First-principles data

1. orthorhombic ZrPdAu (space group Cmcm): r2SCAN meta-GGA magnetic moment 0.0 μB per atom
2. cubic Lu2MgOs(1 0 0) surface (space group Fm-3m): r2SCAN+rVV10 surface energy 1.1 J/m²
3. rocksalt VH(2 1 0) surface: r2SCAN+rVV10 surface energy 2.0 J/m²
4. trigonal CuNF (space group P-3m1): r2SCAN+D4 volume 13 Å³ per atom
5. monoclinic Pd(NO3)2 (space group P21/c): r2SCAN+rVV10 magnetic moment 0.0 μB per atom
6. tetragonal LiCaRu4As4(0 0 1) surface (space group P4mm): PET-MAD (on structures that it relaxed, not DFT) barrier to splitting gaseous N2 by a learned potential, which relaxed the structures 2.24 eV, barrier to splitting adsorbed N2 by a learned potential, which relaxed the structures 2.88 eV
7. Ag3PS4 (space group Pmn21): r2SCAN+rVV10 volume 21 Å³ per atom; vs observed: volume = 21.32 Å³/atom (diffraction)
8. orthorhombic BaPd (space group Cmcm): DFT (PBE) magnetic moment 0.0 μB per atom
9. cubic Ru2GaGe(1 1 0) surface (space group Fm-3m): RPBE adsorption energy of H by RPBE -0.20 eV, adsorption energy of CH3 by RPBE 0.93 eV, adsorption energy of H less that of CH3 by RPBE -1.13 eV
10. tetragonal Rb2LaBrF4 (space group P4/mmm): PBEsol ΔSCF, scaled to measurement energy of Ce³⁺'s lowest 4f-5d absorption 4.08 eV, energy of Ce³⁺'s 5d-4f emission 3.95 eV
11. niobium-doped MoS2 containing 30 mol% WS2, with a dopant concentration of 10^20.7 cm⁻³, after growth in 10^−4 bar of hydrogen at 800 °C and anion share 0.75 followed by annealing at 675 °C: r2SCAN (remark: hydrogen from H2 or its compound with the anion, whichever gives it the lower chemical potential) log10 of the holes per cm³ 20.70, log10 of the solubility per cm³ 20.65, supersaturation 0.0355 eV
12. rocksalt NaF(1 0 0) surface (space group Fm-3m): r2SCAN meta-GGA ionization energy 7.2 eV